Computed values

When tellurobismuthite (Bi2Te3) (gap: own, wavelength: 589, thickness: 500) is calculated with r2SCAN+D3 with independent particles and r2SCAN+D3's gap, at 589 nm, the refractive index at 589 nm is 6.54 and the birefringence at 589 nm is 1.153. As measured, it has a refractive index of 9.2 (single crystal, at 11000 nm, 118 K, infrared).
When rhombohedral Cs2Na2BeP2 (R-3m, rhombohedral) (gap: HSE06, wavelength: 589, thickness: 500) is calculated with r2SCAN with independent particles and HSE06's gap, at 589 nm, the refractive index at 589 nm is 2.70 and the birefringence at 589 nm is 0.492.
When tetragonal K2Na3LiSb2 (P-4m2, tetragonal) (gap: HSE06, wavelength: 589, thickness: 500) is calculated with r2SCAN with independent particles and HSE06's gap, at 589 nm, the refractive index at 589 nm is 3.29 and the birefringence at 589 nm is 0.006.
We ran PBE with independent particles and HSE06's gap, at 589 nm on BaSbSe2I (Cmcm) (gap: HSE06, wavelength: 589, thickness: 500) and found that its refractive index at 589 nm is 3.24 and its birefringence at 589 nm is 1.381.